Calculated properties

At the PBEsol level, Si2CO6 in C2 (+1.5% (001) biaxial strain) shows a unit-cell edge length a of 7.683 Å, a lattice parameter b of 4.915 Å, a unit-cell parameter c of 5.049 Å, a ρ of 2.860 g/cm3, an average nearest-neighbor distance ⟨dNN⟩ of 1.490 Å and a distance from carbon to the closest atom in its first coordination shell of 1.390 Å. According to MACE-MPA-0 (machine-learned potential), Ga3Ni3RuTi in Amm2 has a G_Hill of 44.24 GPa, an E_Hill of 121.9 GPa, a Poisson's ratio (Voigt–Reuss–Hill average) of 0.378, a longitudinal wave velocity of the polycrystalline aggregate of 5.146 km/s, a polycrystalline shear wave velocity of 2.282 km/s and an elastic Debye temperature θD of 325.6 K. According to PBEsol, A15 SnNb3 in Pm-3n ((001)-plane biaxial strain: +3%, cell clamped out of plane) has a density of states within about 0.2 eV of the Fermi energy of 1.349 states/eV per atom and a ⟨σ∥⟩ (tension positive) of 9.925 GPa. According to r2SCAN, Pt6TiHf3 in Amm2 (+0.5% (001) biaxial strain) has a largest Ti–ligand distance in the first coordination shell of 3.442 Å and a lattice strain Δd/d0 of the (001) planes of -0.396 %. At the WC level, Sc4BSb2 in I4/mmm shows an atomic volume of 21.2 Å³/atom. At the r²SCANh level, Cd3MgSe2Te2 in P3m1 shows a calculated VBM–CBM gap of 1.49 eV. According to PBEsol, NbHfPbBaO6 in P4_2/mmc has a ΔE relative to the F-43m configuration of 3.469 meV atom⁻¹. At the r²SCAN+rVV10 level, Sn4S3Se in Amm2 (at 1.5 GPa) shows a largest Se–ligand distance in the first coordination shell of 2.943 Å and a relative change in volume ΔV/V0 of -3.595 %. According to MACE-MPA-0 (machine-learned potential), Ni5Co3 in I-4m2 has a formation energy of 0.00 eV atom⁻¹. According to SevenNet-l3i5 (machine-learned potential), Pt7Mo in P-6m2 has a bulk elastic modulus of 259 GPa. At the PET-OMat-S (machine-learned potential) level, V3CuN in Pm-3m shows a lowest zone-center optical phonon frequency (negative if imaginary) of 165.3 cm⁻¹. According to EAM (force field), Al2CoFe4 in R-3m (under 4 GPa pressure) has an atomic volume of 12.1 Å³/atom. At the PBEsol level, SrCaSi4O10 in P1 shows a conduction-band effective mass of 0.42 mₑ. According to MACE-MPA-0 (machine-learned potential), PtGaV6 in Pm-3 has an atomic volume of 13.8 Å³/atom. According to LDA, CaAl2Te4 in P-42m has an atomic volume of 34.6 Å³/atom. According to SCAN+rVV10, CoReTi4 in Cmmm has a density of states within about 0.2 eV of the Fermi energy of 1.223 states/eV per atom. At the PET-OMat-S (machine-learned potential) level, Fe2Pt2PdMn2Ni in C2/m (remark: without LO-TO splitting) shows a top zone-centre optical mode of 261 cm⁻¹. At the MS-PBEl level, Cr2InGaO8 in P-3m1 shows an atomic volume of 16.0 Å³/atom. According to LDA, ZnMgSSe in Pm (-0.8% (001) biaxial strain) has a strain-induced change in total energy of 1.053 meV atom⁻¹ and a ⟨σ∥⟩ (tension positive) of -0.925 GPa. At the HSE06 level, HfAgScS4 in Imma (-1% [010] uniaxial strain) shows a calculated Eg^dir of 1.616 eV, a strain-induced change in total energy of 0.491 meV atom⁻¹ and a tension-positive uniaxial stress of -0.672 GPa. At the HSE06 level, Ga3AlPSb3 in R3m shows a density of states within about 0.2 eV of the Fermi energy of 0.020 states/eV per atom. At the r2SCAN level, scheelite-type ZnSrF4 shows a calculated Eg^dir of 6.045 eV. At the MACE-MPA-0 (machine-learned potential) level, ZnCdMg2Te4 in Cm (-0.5% [001] uniaxial strain) shows a strain-induced change in total energy of 0.097 meV atom⁻¹ and a tension-positive uniaxial stress of -0.187 GPa. According to HSEsol, NbS in P-6m2 (+1% (10-10) biaxial strain) has an atomic volume of 15.1 Å³/atom. When unstrained NbS (P-6m2) is measured, the volume is 15.55 Å³/atom (diffraction).